First-principles data

crystal	symmetry	case	method	result	measured
Pb4S2SeTe	P4mm	+3% uniaxial strain along [100]	HSE06	calculated direct band gap 0.856 eV; strain energy 4.545 meV/atom; applied uniaxial stress (σ > 0 for tension) 1.644 GPa	-
Ga₂AlNP₂	I-4m2, no. 119	+3% uniaxial strain along [001]	LDA	calculated direct band gap 0.389 eV	-
AlGaN₂	R3m, no. 160	+0.8% biaxial strain in the (0001) plane	M06-HF	calculated direct band gap 10.43 eV	-
Al₃As₂Sb	P3m1, no. 156	+1% biaxial strain in the (0001) plane	HSE06	calculated direct band gap 1.388 eV	-
SrAl2O4	C2	-	LDA	calculated direct band gap 4.235 eV	SrAl2O4 (P21): band gap 6.5 eV
Zr₂Pt₂GaAs	I-42d, no. 122	on the lattice of Zr2Pt2GaSb	HISS	calculated direct band gap 1.435 eV	-
indium(I) chloride	Cmcm, no. 63	-	LDA	calculated direct band gap 1.095 eV	-
Cd6SSe4Te	P3m1	-	HSE06	calculated direct band gap 0.873 eV	-
Rb₂Li₂Cd₂Se₃S	C2, no. 5	-	HSE06	calculated direct band gap 2.573 eV	-
copper gallium diselenide	P-4m2, no. 115	-	HSE06	calculated direct band gap 0.949 eV	CuGaSe2 (chalcopyrite, I-42d): band gap 1.68 eV (300 K)
KBiSSe	R3m, no. 160	-	GW (G₀W₀@HSE06)	calculated direct band gap 2.611 eV	-
RbAuO₂	C2/m, no. 12	on the lattice of KAuO2	HSE06	calculated direct band gap 3.539 eV; median optical transition energy E_med 8.660 eV	-